{"compound": "SmSF", "space_group": "P4/nmm, no. 129", "system": "at 4 GPa", "expt.": "SmSF (P4/nmm) at ambient pressure: a = 3.884, c = 6.88 Å (single crystal, 293 K, single-crystal X-ray diffraction); SmSF (tetragonal PbFCl type, P4/nmm) at ambient pressure: density = 6.49 g/cm³ (X-ray density)", "method": "PBEsol", "cell length a [Å]": 3.802, "lattice parameter c [Å]": 6.747, "D_calc [g/cm3]": 6.858, "mean distance to the closest neighbouring atom [Å]": 2.562, "distance from samarium to the closest atom in its first coordination shell [Å]": 2.443, "distance from samarium to the furthest atom in its first coordination sphere [Å]": 2.443}
{"compound": "TiZrVTe6", "space_group": "Cm, no. 8", "system": "-0.8% biaxial strain in the (001) plane", "method": "r2SCAN+rVV10", "cell length a [Å]": 14.75, "b-axis lattice constant [Å]": 3.783, "lattice parameter c [Å]": 9.463, "D_calc [g/cm3]": 6.343, "mean distance to the closest neighbouring atom [Å]": 2.775, "distance from zirconium to the closest atom in its first coordination shell [Å]": 2.841}
{"compound": "TaNb4", "space_group": "I4/m", "method": "r2SCAN", "cell length a [Å]": 7.381, "lattice parameter c [Å]": 3.303, "D_calc [g/cm3]": 10.20, "mean distance to the closest neighbouring atom [Å]": 2.838}
{"compound": "Pt3ZrTeSe7", "space_group": "P3m1, no. 156", "system": "at 2 GPa", "method": "r2SCAN+D3(BJ)", "cell length a [Å]": 3.767, "lattice parameter c [Å]": 21.06, "D_calc [g/cm3]": 8.707, "mean distance to the closest neighbouring atom [Å]": 2.570, "distance from selenium to the closest atom in its first coordination shell [Å]": 2.511, "distance from selenium to the furthest atom in its first coordination sphere [Å]": 2.686}
{"compound": "ZnS", "space_group": "P3m1", "expt.": "ZnS (hexagonal, P63mc): density = 4.089 g/cm³ (single crystal, 298 K)", "method": "r2SCAN", "cell length a [Å]": 3.810, "lattice parameter c [Å]": 74.69, "D_calc [g/cm3]": 4.135, "mean distance to the closest neighbouring atom [Å]": 2.333, "shortest interatomic distance involving Zn [Å]": 2.333}
{"compound": "PdCo2PtGe2", "space_group": "Amm2, no. 38", "system": "at 1.5 GPa", "method": "PBEsol", "cell length a [Å]": 5.161, "b-axis lattice constant [Å]": 4.424, "lattice parameter c [Å]": 6.982, "D_calc [g/cm3]": 11.76, "mean distance to the closest neighbouring atom [Å]": 2.422, "distance from germanium to the closest atom in its first coordination shell [Å]": 2.397}
{"compound": "In3Al2BP6", "space_group": "P3m1", "system": "at 1.5 GPa", "method": "r2SCAN", "cell length a [Å]": 3.900, "lattice parameter c [Å]": 19.33, "D_calc [g/cm3]": 3.880, "mean distance to the closest neighbouring atom [Å]": 2.317, "distance from boron to the closest atom in its first coordination shell [Å]": 1.932, "distance from boron to the furthest atom in its first coordination sphere [Å]": 1.932}
{"compound": "Sn3Pb3S2Te4", "space_group": "Pm, no. 6", "method": "HSE06", "cell length a [Å]": 7.671, "b-axis lattice constant [Å]": 4.413, "lattice parameter c [Å]": 11.05, "D_calc [g/cm3]": 6.888, "mean distance to the closest neighbouring atom [Å]": 2.908, "lattice angle β of the conventional cell [°]": 90.38}
{"compound": "Sr2SnO4", "space_group": "P42/ncm, no. 138", "system": "+1.2% biaxial strain in the (001) plane", "method": "r2SCAN", "cell length a [Å]": 5.850, "lattice parameter c [Å]": 12.42, "D_calc [g/cm3]": 5.595, "mean distance to the closest neighbouring atom [Å]": 2.163, "distance from oxygen to the closest atom in its first coordination shell [Å]": 2.050, "distance from oxygen to the furthest atom in its first coordination sphere [Å]": 2.094}
{"compound": "C8H8Br4", "space_group": "P21/c", "system": "+0.75% biaxial strain in the (001) plane", "expt.": "C8H8Br4 (P21/c): a = 6.603 Å (173 K, X-ray diffraction, on the paper's own axes)", "method": "HSE06+D3", "cell length a [Å]": 6.708, "b-axis lattice constant [Å]": 12.69, "lattice parameter c [Å]": 8.485, "D_calc [g/cm3]": 2.518, "mean distance to the closest neighbouring atom [Å]": 1.298, "distance from hydrogen to the closest atom in its first coordination shell [Å]": 1.088}
{"compound": "NiAlCl6", "space_group": "C2/m, no. 12", "system": "+1.5% biaxial strain in the (100) plane", "method": "r2SCAN+rVV10", "cell length a [Å]": 11.62, "b-axis lattice constant [Å]": 10.43, "lattice parameter c [Å]": 5.867, "D_calc [g/cm3]": 2.854, "mean distance to the closest neighbouring atom [Å]": 2.265, "distance from nickel to the closest atom in its first coordination shell [Å]": 2.216}
{"compound": "Ru3Co2", "space_group": "I4/mmm, no. 139", "method": "PBEsol", "cell length a [Å]": 2.615, "lattice parameter c [Å]": 17.79, "D_calc [g/cm3]": 11.49, "mean distance to the closest neighbouring atom [Å]": 2.514, "distance from cobalt to the closest atom in its first coordination shell [Å]": 2.435, "distance from cobalt to the furthest atom in its first coordination sphere [Å]": 2.615}
{"compound": "V8Al", "space_group": "Immm, no. 71", "method": "r2SCAN", "cell length a [Å]": 3.041, "b-axis lattice constant [Å]": 8.958, "lattice parameter c [Å]": 8.960, "D_calc [g/cm3]": 5.912, "mean distance to the closest neighbouring atom [Å]": 2.546}
{"compound": "AgZnGaS3", "space_group": "Cm, no. 8", "system": "+2% biaxial strain in the (001) plane", "method": "HSE06", "cell length a [Å]": 13.25, "b-axis lattice constant [Å]": 3.898, "lattice parameter c [Å]": 5.576, "D_calc [g/cm3]": 4.356, "mean distance to the closest neighbouring atom [Å]": 2.335, "distance from zinc to the closest atom in its first coordination shell [Å]": 2.318}
{"compound": "TiMo3Si2C6", "space_group": "P3m1", "method": "r2SCAN", "cell length a [Å]": 3.161, "lattice parameter c [Å]": 16.66, "D_calc [g/cm3]": 5.343, "mean distance to the closest neighbouring atom [Å]": 1.954}
{"compound": "Co2Ni3Cu2Al7", "space_group": "Amm2, no. 38", "system": "-2% biaxial strain in the (010) plane", "method": "r2SCAN", "cell length a [Å]": 2.792, "b-axis lattice constant [Å]": 4.121, "lattice parameter c [Å]": 28.08, "D_calc [g/cm3]": 6.269, "mean distance to the closest neighbouring atom [Å]": 2.423, "distance from aluminum to the closest atom in its first coordination shell [Å]": 2.384}
{"compound": "Ba2WCuO6", "space_group": "I4/mmm, no. 139", "system": "-1% biaxial strain in the (001) plane", "method": "r2SCAN", "cell length a [Å]": 5.500, "lattice parameter c [Å]": 8.873, "D_calc [g/cm3]": 7.646, "mean distance to the closest neighbouring atom [Å]": 2.098, "distance from copper to the closest atom in its first coordination shell [Å]": 1.962, "distance from copper to the furthest atom in its first coordination sphere [Å]": 1.962}
{"compound": "Rb2CaCl2I2", "space_group": "I4/mmm, no. 139", "method": "r2SCAN", "cell length a [Å]": 5.385, "lattice parameter c [Å]": 18.59, "D_calc [g/cm3]": 3.302, "mean distance to the closest neighbouring atom [Å]": 3.088}
{"compound": "ordered Zr0.25Ti0.75O2", "space_group": "Pm, no. 6", "system": "-2.4% uniaxial strain along [010]", "method": "r2SCAN", "cell length a [Å]": 4.993, "b-axis lattice constant [Å]": 2.977, "lattice parameter c [Å]": 9.631, "D_calc [g/cm3]": 4.210, "mean distance to the closest neighbouring atom [Å]": 1.930, "distance from titanium to the closest atom in its first coordination shell [Å]": 1.879}
{"compound": "Ti2P2O9", "space_group": "P21/c, no. 14", "system": "-0.8% uniaxial strain along [010]", "method": "HSE06", "cell length a [Å]": 5.170, "b-axis lattice constant [Å]": 11.05, "lattice parameter c [Å]": 14.54, "D_calc [g/cm3]": 2.508, "mean distance to the closest neighbouring atom [Å]": 1.582, "distance from titanium to the closest atom in its first coordination shell [Å]": 1.700}
{"compound": "C22H12N2O2S", "space_group": "P-1, no. 2", "expt.": "a = 7.175, b = 10.612, c = 10.682 Å (173.1 K, X-ray diffraction, on the paper's own axes)", "method": "rVV10", "cell length a [Å]": 7.109, "b-axis lattice constant [Å]": 10.51, "lattice parameter c [Å]": 10.60, "D_calc [g/cm3]": 1.581, "mean distance to the closest neighbouring atom [Å]": 1.207, "distance from oxygen to the closest atom in its first coordination shell [Å]": 1.458}
{"compound": "TaTiCo6", "space_group": "Pmm2, no. 25", "system": "+1% biaxial strain in the (001) plane", "method": "PBEsol", "cell length a [Å]": 4.097, "b-axis lattice constant [Å]": 5.082, "lattice parameter c [Å]": 4.468, "D_calc [g/cm3]": 10.40, "mean distance to the closest neighbouring atom [Å]": 2.454, "distance from titanium to the closest atom in its first coordination shell [Å]": 2.503}
{"compound": "LaNi7O12", "space_group": "Im-3, no. 204", "system": "at 6 GPa", "method": "r2SCAN", "cell length a [Å]": 7.148, "D_calc [g/cm3]": 6.746, "mean distance to the closest neighbouring atom [Å]": 1.898, "distance from lanthanum to the closest atom in its first coordination shell [Å]": 2.580, "distance from lanthanum to the furthest atom in its first coordination sphere [Å]": 2.580, "ΔV/V [%]": -2.549}
{"compound": "HfTaTeSSe2", "space_group": "C2/m, no. 12", "system": "+0.8% biaxial strain in the (010) plane", "method": "r2SCAN+D3(BJ)", "cell length a [Å]": 12.67, "b-axis lattice constant [Å]": 7.205, "lattice parameter c [Å]": 8.981, "D_calc [g/cm3]": 7.529, "mean distance to the closest neighbouring atom [Å]": 2.600, "distance from tellurium to the closest atom in its first coordination shell [Å]": 2.802}